## Pd5YMgAs2 (space group P4/mmm, #123)
MACE-MPA-0 (machine-learned potential) results
elastic modulus C44: 14.53 GPa
max. Γ phonon freq. (computed cell): 214.6 cm-1
Poisson's ratio (Voigt–Reuss–Hill average): 0.399
longitudinal wave speed cL in a polycrystal: 3.952 km/s
speed of sound (shear waves, polycrystal): 1.618 km/s
Debye characteristic temperature from elastic data: 211.2 K

## Ga2LaSr (space group P-1, #2), In_Ga defect (8-fold site), on 1 of 16 sublattice sites
HISS results
electronic density of states near the Fermi level (within about 0.4 eV): 0.518 states/eV per atom

## L12 PdCu3 (space group Pm-3m), Au substituting for Cu, 3.7% Au
DFT-r2SCAN results
unit-cell parameter a: 3.691 Å
⟨d⟩ from the doped site to its 12 NNs: 2.668 Å
change in cell volume per atom: 1.527 %

## NbTi2Zr2N5 (space group R3m, #160), Nb_Zr× defect (site 2 of 2), cell size N_atoms = 40
DFT-r2SCAN results
remark: doubtful: the cells may differ in a second way, such as a distortion that only some of them made, so their differences needn't come from the stated change
electronic density of states near the Fermi level (within about 0.4 eV): 0.377 states/eV per atom

## Lu2Ge2O7 (space group C2/m, #12)
DFT-PBEsol results
volume per atom: 14 Å³/atom
experiment: Lu2Ge2O7 (P41212): volume 12.57 Å³/atom (diffraction)

## Sn4Rh6La (space group P-6m2, #187), Sb_Sn defect (9-fold site), on 1 of 12 sublattice sites
DFT-PBEsol results
substitutional energy: -0.4 eV

## NaO(010) surface (space group Immm, #71), film 4.8 angstroms in thickness
HISS results
EA: 1.4 eV

## AlMgNa2F7 weberite, V_F× defect (next to 1 Al and 1 Mg), cell size N_atoms = 44
DFT-PBEsol results
net spin magnetisation per cell: 1 μB
largest local spin magnetic moment μ_spin: 0.059 μB